Simulation summary

Task: estimate the PBEsol+U result for strontium nickel molybdate (I4/m, no. 87) (remark: not the ground state).
Answer: calculated energy band gap 1.9 eV
As measured, Sr2NiMoO6 (I4/m) has a band gap of 2.1 eV (nanostructure, optical absorption).

Q: What does DFT-PBEsol give for GaAl2As3 (P3m1, no. 156)?
A: The average volume per atom is 23 Å3/atom.

Q: What does DFT-PBEsol give for 2H-aluminum nitride (-2% uniaxial deformation along [0001])?
A: The calculated energy band gap is 4.0 eV.
When unstrained AlN (wurtzite, P63mc) is measured, the band gap is 6.2 eV (298 K).

Task: estimate the PET-MAD-S 1.6 (machine-learned potential) result for Ta2AsP (Imm2, no. 44) (+1.5% uniaxial deformation along [100]).
Answer: strain energy 2.859 meV atom⁻¹ and uniaxial stress σ (positive in tension) 3.709 GPa

Task: estimate the rSCAN result for HfZr4Ti3Si8 (Pm).
Answer: electronic density of states near the Fermi level (within about 0.4 eV) 0.325 states/eV per atom

Q: What does DFT-PBEsol give for Hf3IrSi4 (Pm, no. 6)?
A: The E_f is -0.7 eV atom⁻¹.

Task: estimate the rev-vdW-DF2 result for WMoSe2Te2 (P-6m2, no. 187) (ε = +2% along [11-20], all other strain components zero).
Answer: strain energy 4.133 meV atom⁻¹ and uniaxial stress σ (positive in tension) 2.899 GPa

Task: estimate the DFT-PBEsol result for ZrSeTe (P63mc, no. 186) (remark: doubtful).
Answer: electronic density of states near the Fermi level (within about 0.2 eV) 0.249 states/eV per atom

Task: estimate the DFT-PBE result for Ba2BiTaO6 (Pmm2, no. 25).
Answer: average volume per atom 18 Å3/atom

Q: What does LAK give for Sr3Si2Sb4 (C2/c, no. 15)?
A: The E_f is -0.6 eV atom⁻¹.

Q: What does DFT (r2SCAN) give for PbFCl-type BaFBr?
A: The melting temperature is 1141 K.

Q: What does DFT-PBEsol give for HfZrGe2O8 (I-4, no. 82)?
A: The average volume per atom is 10 Å3/atom.

Q: What does DFT-PBEsol give for InAl5As6 (P3m1, no. 156) ([1-100], [11-20] shear strain component = +2.4%)?
A: The mean NN distance is 2.467 Å, the min. In–1NN distance is 2.559 Å and the maximum first-shell In–neighbour separation r_max is 2.626 Å.

Task: estimate the GW (G0W0 from PBEsol) result for sodium bromide (Pm-3m, no. 221) (at the lattice parameters of NaCl).
Answer: calculated minimum direct band gap 6.329 eV
Measurements on unstrained NaBr (Fm-3m) find a band gap of 7.7 eV (single crystal).

Task: estimate the DFT-PBEsol result for NaCl-type cerium monoxide (ε_biax = -1.5% in the (111) plane, all other strains zero).
Answer: mean NN distance 2.432 Å, min. O–1NN distance 2.432 Å and maximum first-shell O–neighbour separation r_max 2.432 Å

Q: What does DFT-PBE give for an isolated sheet of Sc2Sb2SeS3Te2 (remark: doubtful)?
A: The ionisation energy is 6.1 eV.

Q: What does PET-MAD-S 1.6 (machine-learned potential) give for GaAlSe3 (C2/m, no. 12)?
A: The average volume per atom is 22 Å3/atom.

Task: estimate the PET-OMat-S (machine-learned potential) result for MgCo2Sn2S2 (C2/m, no. 12).
Answer: bulk elastic modulus 62 GPa

Task: estimate the DFT-PBEsol result for Au4TiS4 (I-42m, no. 121).
Answer: average volume per atom 21 Å3/atom

Q: What does DFT-PBE give for Cu3Fe (Fm-3m, no. 225) (at the lattice parameters of Ni3Fe)?
A: The electronic density of states near the Fermi level (within about 0.2 eV) is 0.532 states/eV per atom, the average band velocity magnitude at E_F is 4.509 10⁵ m/s, the spin polarization around the Fermi energy is -43.38 % and the largest atomic spin magnetic moment is 2.653 Bohr magnetons.

Task: estimate the r2SCAN+D3(BJ) result for In4Se3S (P3m1, no. 156).
Answer: harmonic mean of the directional hole effective masses 0.253 m0

Q: What does r2SCAN+D3(BJ)-ATM give for Sr2HfSnO6 (Fm-3m, no. 225) (at the lattice parameters of Sr2HfGeO6)?
A: The ε(0) is 28.

Q: What does PET-OMAD-S (machine-learned potential) give for In7AlP3Sb5 (P3m1, no. 156) ((0001) in-plane biaxial strain of +1.6%)?
A: The strain energy is 4.146 meV atom⁻¹ and the average in-plane stress (σ_xx + σ_yy)/2 (tensile > 0) is 1.365 GPa.

Q: What does SevenNet-l3i5+D3(BJ) (machine-learned potential) give for RbTlO (P4/nmm, no. 129)?
A: The average volume per atom is 32 Å3/atom.